First-principles data

1. Ti-Al compound TiAl12 [R-3]: r2SCAN calculated Eg 0.00 eV
2. AgCd3InTeSe4 [Cm]: HSE06 calculated Eg 1.04 eV
3. NiHf(BO3)2 [R-3], (01-12) surface: r²SCAN+U surface energy σ 1.02 J/m^2
4. BaRu6O12 [P4/n]: r2SCAN mean atomic volume 12.2 Å³/atom
5. titanium palladium silicide TiPdSi [Pnma]: r2SCAN mean atomic volume 14.7 Å³/atom
6. GaO [Pbca]: G₀W₀@r²SCAN, before the exciton calculated G₀W₀ quasiparticle gap (excitonic effects neglected) 3.81 eV
7. RbLiBa2Hg2Se2S2F2 [C2/m]: r²SCAN+rVV10 compression modulus 40 GPa
8. Y2O2(CO3) (yttrium oxycarbonate) [Cmcm]: r2SCAN shear modulus G 57 GPa, Young's modulus E 151 GPa
9. Tl2ZnSiS4 [I-4], (112) surface: r²SCAN+rVV10 surface energy σ 0.42 J/m^2
10. TeSe2 [C2]: r2SCAN mass per unit volume 5.08 g/cm3, formation energy with respect to competing phases -3 meV/atom, cohesive energy 2.45 eV per atom
11. Ba2AlNbO6 (barium aluminum niobate) [P63/mmc]: r2SCAN calculated Eg 2.08 eV
12. La47MgNi15C [Cm]: r2SCAN (remark: the magnetic order is undecided) magnetization M 0.02 Bohr magnetons per atom
13. Ni-Ir-Pt compound Ni9IrPt2 [C2/m]: r2SCAN shear modulus G 101 GPa, Young's modulus E 264 GPa
14. AlGeAsO6 [P42nm], start: HSE06: G₀W₀@HSE06 (with r²SCAN's spin-orbit coupling added) lowest direct HSE06+G0W0 bandgap with SOC 5.35 eV, difference between the lowest direct and fundamental band gaps (E_dir − Eg) from G₀W₀ on top of HSE06, including SOC 0.00 eV
15. Ca2Bi12Se7S14 [R-3], (0001) surface: r2SCAN r²SCAN adsorption energy E_ads of molecularly adsorbed H2O -0.32 eV
16. palladium silicide PdSi2 [Pa-3]: r2SCAN magnetization M 0.00 Bohr magnetons per atom
17. Ga3GeSe3 [R3m]: r²SCAN+rVV10 largest local moment 0.21 Bohr magnetons, magnetization 0.00 T, energy by which FM order is favored over the best competing order -48 meV per magnetic atom
18. (0 0 1)-oriented scheelite erbium orthovanadate surface: HSE06, as a correction to r²SCAN+rVV10 (remark: 4f levels left out) HSE06-calculated ionization energy (IE) 8.39 eV, electron affinity χ of the lowest-energy surface calculated with HSE06 4.13 eV
19. strontium zirconium titanium oxide Sr4Zr3Ti3O16 [C2], (1 0 -1) slab: r2SCAN surface energy σ 1.42 J/m^2
20. cubic perovskite CsMgCl3 [Pm-3m]: r²SCAN+rVV10 ΔEf -2.33 eV per atom
21. Hf3N4 [P63/m]: r2SCAN calculated minimum vertical gap between the valence and conduction bands 1.88 eV [experimental value: Hf3N4 (I-43d): band gap = 1.8 eV (at an unstated temperature, by x-ray absorption and emission)]
22. Ce-Ni compound CeNi3 [Pmma], (0 1 2) slab, no spin: r²SCAN+rVV10 surface energy σ 1.87 J/m^2
23. lutetium tungsten oxide LuWO5 [C2/c], element: O, face: (1 0 0): r²SCAN+U E_f(V_O) at the surface -0.73 eV
24. titanium molybdenum nitride Ti10Mo6N15 [P4/mmm]: r2SCAN mean atomic volume 9.9 Å³/atom
25. Ba3Ag2O5 [Pbca]: HSE06 calculated minimum vertical gap between the valence and conduction bands 1.95 eV, mass per unit volume 6.61 g/cm3, formation energy with respect to competing phases 40 meV/atom
26. Ir3Sb2Te9 [Cmcm]: r2SCAN shear modulus G 22 GPa, Young's modulus E 55 GPa
27. sodium beryllium phosphide NaBe4P3 [Cmcm]: HSE06 calculated minimum vertical gap between the valence and conduction bands 2.01 eV
28. B2 VRu, no spin: r2SCAN mass per unit volume 9.48 g/cm3, cohesive energy 5.76 eV per atom, DOS(EF) 1.482 per eV per atom
29. nickel iridium silicide NiIrSi4 [Aea2]: r2SCAN compression modulus 190 GPa
30. lithium niobium oxide Li7Nb9O18 [P-62m]: r2SCAN mean atomic volume 10.4 Å³/atom
31. Mg-Pt-Hg-Ga compound Mg3Pt6HgGa2 [I4/mmm]: r2SCAN calculated Eg 0.00 eV
32. Ni3InC [Pm-3m]: r2SCAN ΔEf -0.05 eV per atom